First-principles data

LiBGeSe4 (I-4) by GGA-PBEsol (remark: doubtful) => lattice thermal conductivity parallel to c (300 K) 5.246 W/mK
macedonite (lead titanate), under biaxial strain of +0.8% in the (001) plane by SevenNet-0 (machine-learned potential) (remark: doubtful: it relaxed to a cell whose proportions differ from the given one's by over 8%) => cell volume per atom 14.2 A^3/atom [measured: unstrained PbTiO3 (P4mm): volume = 12.68 Å³/atom (298 K, diffraction)]
Al2InN3 (P-3m1) by GGA-PBEsol => cell volume per atom 9.7 A^3/atom
AuCu3-type Pd3La, under biaxial strain of -3.6% in the (001) plane, other dimensions fixed by r²SCAN => ⟨vF⟩ 8.141 10⁵ m/s, Drude plasma energy ħω_p averaged over directions 4.784 eV, unscreened plasma energy in the basal plane 4.751 eV, bare c-axis plasma frequency ωp,c 4.848 eV, ρ × λ (directional average) 18.35 10⁻¹⁶ Ω m², basal-plane ρλ 18.61 10⁻¹⁶ Ω m²
GeSi3 (Fmm2), -1% uniaxial strain along [100] by revPBE => calculated minimum direct band gap 0.651 eV
epsilon-tantalum nitride (P-62m) by GGA-PBEsol => ρλ along the c-axis 36.63 10⁻¹⁶ Ω m²
half-Heusler lithium zinc arsenide (F-43m), at 4 GPa by GGA-PBEsol => cell volume per atom 16.1 A^3/atom
smithsonite (ZnCO3) (R-3c) by GGA-PBEsol => cell volume per atom 9.3 A^3/atom [measured: volume = 9.39 Å³/atom (diffraction)]
zinc silicon nitride (ZnSiN2) (R3m), under biaxial strain of -1.5% in the (0001) plane by PBE+D3(BJ) => hole effective mass (harmonic mean over directions) 0.628 m_0, VRH shear modulus G 93.85 GPa, Young's modulus (Voigt–Reuss–Hill average) 242.6 GPa, elastic modulus C11 350.7 GPa, elastic modulus C12 127.2 GPa
GaScN2 (P3m1) by optB88-vdW => calculated band gap Eg 2.40 eV
ScInN2 (P-4m2) by GGA-PBE => formation energy from the elements -0.75 eV atom⁻¹
tetragonal diplatinum silicide, +0.75% uniaxial deformation along [100] by GGA-PBE => average DOS within approximately ±0.2 eV of the Fermi level 0.259 states/eV per atom, ⟨vF⟩ 10.28 10⁵ m/s, energy relative to the unstrained structure 0.435 meV per atom, uniaxial stress σ (positive in tension) 1.148 GPa
stishovite (silica) (P4_2/mnm), at 7.5 GPa by GGA-PBEsol => lattice parameter a 4.154 angstrom, lattice parameter c 2.670 angstrom, density ρ 4.332 g/cc, mean nearest-neighbor separation 1.759 angstrom, shortest center-to-vertex distance in the Si coordination polyhedron 1.759 angstrom, largest Si–ligand distance in the first coordination shell 1.792 angstrom [measured: SiO2 (stishovite, P42/mnm): density = 4.29 g/cm³ (quenched, zero pressure); SiO2 (stishovite, P42/mnm) at ambient pressure: a = 4.179, c = 2.665 Å (298 K, X-ray diffraction)]
calcium digermanide (CaGe2) (I4/mmm) by r²SCAN => cell volume per atom 25.1 A^3/atom
Rb4BrF3 (Pm-3m) by revPBE => formation energy from the elements -2.51 eV atom⁻¹
low-temperature Ir2LaSi2 by GGA-PBEsol (remark: without LO-TO splitting) => highest Γ-point phonon frequency 414 cm^-1
Ag3Pt (Pmmm) by EAM (force field) => cell volume per atom 16.0 A^3/atom
rock-salt ScN (Fm-3m) by AM05 => average DOS within approximately ±0.4 eV of the Fermi level 0.042 states/eV per atom
rock-salt CaO (Fm-3m), +1.2% biaxial strain in the (001) plane by r²SCAN => calculated band gap Eg 4.12 eV [measured: unstrained CaO (Fm-3m): band gap = 7.03 eV]
Si3C5 (P-43m) by GGA-PBEsol => polycrystalline longitudinal sound velocity 12.85 km s⁻¹, polycrystalline transverse sound velocity 8.172 km s⁻¹, θD^el 1280 K
3R-copper aluminum oxide, +0.75% uniaxial deformation along [11-20] by PET-OMAD-S (machine-learned potential) => average κL at 300 K 44.54 W/mK, κ_lat ⊥ c at 300 K 41.32 W/mK, lattice thermal conductivity parallel to c (300 K) 50.99 W/mK, isotopically pure lattice thermal conductivity κ_pure at 300 K, averaged over x, y and z 45.07 W/mK [measured: unstrained CuAlO2 (delafossite, R-3m): thermal conductivity = 3.5 W/(m K) (298 K, bulk material), thermal conductivity = 3.5 W/(m K) (298 K)]
PdTi (P4/mmm), on the lattice of PdCd by GGA-PBEsol (remark: doubtful) => largest atomic spin magnetic moment 0.004 Bohr magnetons
lithium calcium germanate (Li2CaGeO4) (I-42m), under biaxial strain of +4.5% in the (001) plane by PET-OMat-S (machine-learned potential) => energy relative to the unstrained structure 18.01 meV per atom, average in-plane normal stress (+ tensile, − compressive) 5.669 GPa
Al2RhTi (P4/mmm) by GGA-PBEsol => θD^el 467.9 K